InGaN2 (space group R-3m), (11-20) surface, 4.7 Å film by r²SCAN0 (remark: doubtful: the run may have ended in a false, metastable or unconverged electronic or spin state) => calculated band gap E<sub>g</sub> 0.00 eV [observed: In0.5Ga0.5N (alloy, wurtzite, P63mc): band gap = 1.75 eV (film, 295 K, optical absorption)]